Calculated properties

Crystal, Symmetry, Method, a-axis length [Å], Lattice parameter c [Å], observed
Fe2Ge3, "P-4c2, #116", MS2, 5.470, 8.911, "a = 5.585, c = 8.94 Å"